Computed values

Task: estimate the r²SCAN+rVV10 result for rock-salt HfN (No. 225).
Answer: mean density of states in a window of roughly ±0.2 eV centred on E_F 0.303 states/eV per atom and Fermi velocity averaged over the Fermi surface 10.93 10⁵ m/s

Task: estimate the PBE+D3(BJ) result for NbWS4 (No. 8) (biaxial ε_∥ = -2.4%, (100) plane).
Answer: mean density of states in a window of roughly ±0.2 eV centred on E_F 0.472 states/eV per atom, E(ε) − E(0) 18.46 meV/atom and ⟨σ_∥⟩ (tension positive) -6.968 GPa

Task: estimate the PW91 result for Ta2PSbS2 (Cm) (+1.5% shear strain between [010] and [100]).
Answer: mean density of states in a window of roughly ±0.2 eV centred on E_F 0.333 states/eV per atom

Task: estimate the DFT (PBE) result for NiZr (Pm-3m).
Answer: mean density of states in a window of roughly ±0.2 eV centred on E_F 1.162 states/eV per atom and Fermi velocity averaged over the Fermi surface 4.301 10⁵ m/s

Task: estimate the DFT (PBE) result for PtNiTe2 (No. 164) (-0.75% axial strain in the [1-100] direction).
Answer: mean density of states in a window of roughly ±0.2 eV centred on E_F 0.644 states/eV per atom, E(ε) − E(0) 0.193 meV/atom and axial stress under uniaxial loading (tensile positive) -0.438 GPa

Q: What does DFT (PBE) give for Ca4Bi2PN (No. 38) (cell parameters taken from Sr4Bi2PN)?
A: The mean density of states in a window of roughly ±0.2 eV centred on E_F is 0.197 states/eV per atom.

Task: estimate the DFT (PBEsol) result for a 2D sheet of HfTaTe4 (under an in-plane biaxial strain of +2%).
Answer: mean density of states in a window of roughly ±0.2 eV centred on E_F 0.513 states/eV per atom

When CuMnO2 (C2/m) is measured, the ordered moment is 3.03 μB (for Mn, roughly, at 4 K, by neutron diffraction, on a powder).
Q: What does DFT (PBEsol) give for CuMnO2 (C2/m) (+5.4% shear strain between [001] and [010]) (remark: not the ground state)?
A: The mean density of states in a window of roughly ±0.2 eV centred on E_F is 0.111 states/eV per atom, the near-E_F spin polarization is 40.03 %, the largest local spin magnetic moment μ_spin is 3.630 Bohr magnetons, the E(ε) − E(0) is 3.043 meV/atom and the shear stress is 1.595 GPa.